1. Ca3V2O8 [R-3m]: r2SCAN+U E_form -2.97 eV/atom; vs expt.: Ca3V2O8 (R3c): formation enthalpy = -3780 kJ/mol (298 K, thermochemical tables)
2. GdYSe2S [Cmcm]: r2SCAN+rVV10 E_form -2.27 eV/atom
3. TlNiO3 [P21/c]: r2SCAN+U E_form -0.89 eV/atom
4. Cu2ThSe3 [C2/m]: r2SCAN+rVV10 E_form -1.07 eV/atom